Computed values

Pb5Sn3 (space group R3m) | HSE06 | softest optical mode frequency at q = 0 (negative if unstable) 18.49 1/cm
Zn6S3Se2Te (space group P3m1), +1.5% biaxial strain in the (0001) plane | SevenNet-l3i5+D3(BJ) (machine-learned potential) | softest optical mode frequency at q = 0 (negative if unstable) 23.06 1/cm
NiPtAg2O4 (space group P2/m) | r2SCAN | softest optical mode frequency at q = 0 (negative if unstable) 12.93 1/cm
Cu2SiS3 (space group Cmc2_1), -1% biaxial strain in the (001) plane | HSE06 | softest optical mode frequency at q = 0 (negative if unstable) 66.87 1/cm
TaIrPtNi (space group I-4m2) | BEEF-vdW | softest optical mode frequency at q = 0 (negative if unstable) 112.1 1/cm
Al3BNP3 (space group Cm) | r2SCAN | softest optical mode frequency at q = 0 (negative if unstable) 120.7 1/cm
SrCaO2 (space group P4/mmm), at 6 GPa | r2SCAN | softest optical mode frequency at q = 0 (negative if unstable) 154.0 1/cm | direction-averaged lattice contribution to the thermal conductivity at 300 K 14.50 W/(m·K) | phonon thermal conductivity κph in the plane normal to c at 300 K 15.24 W/(m·K) | κL along the c axis at 300 K 13.00 W/(m·K) | directionally averaged lattice thermal conductivity at 300 K without isotope scattering 14.66 W/(m·K)
ordered InTe0.5Se0.5 (space group Cm), +3% uniaxial strain along [010] | rVV10 (remark: doubtful: it relaxed to a cell whose proportions differ from the given one's by over 8%) | softest optical mode frequency at q = 0 (negative if unstable) 46.52 1/cm
Na2Fe2OTe2 (space group I4/mmm), on the lattice of Na2Fe2OSe2 | CHGNet 0.3.0 (machine-learned potential) | softest optical mode frequency at q = 0 (negative if unstable) -138.7 1/cm
MnOsAl (space group P4/nmm), +2% uniaxial strain along [100], other dimensions held | r2SCAN | softest optical mode frequency at q = 0 (negative if unstable) 125.8 1/cm
C (carbon) (space group Fd-3m), -2.4% uniaxial strain along [111] | r2SCAN | softest optical mode frequency at q = 0 (negative if unstable) 1329 1/cm | mean electronic dielectric constant ε∞ 5.756 | orientationally averaged refractive index in the long-wavelength limit 2.399 | birefringence n∥ − n⊥ relative to the optic axis -0.057; vs experiment: unstrained C (Fd-3m): electronic permittivity = 5.7; unstrained C (diamond, Fd-3m): refractive index = 2.4 (optical); unstrained C (graphite, P63/mmc): size of the birefringence = 0.5 (single crystal)
Li2Be2PAs (space group P4mm) | PBEsol | softest optical mode frequency at q = 0 (negative if unstable) 151.8 1/cm | mean electronic dielectric constant ε∞ 8.861 | direction-averaged lattice contribution to the thermal conductivity at 300 K 7.807 W/(m·K) | phonon thermal conductivity κph in the plane normal to c at 300 K 9.468 W/(m·K) | directionally averaged lattice thermal conductivity at 300 K without isotope scattering 7.838 W/(m·K) | orientationally averaged refractive index in the long-wavelength limit 2.977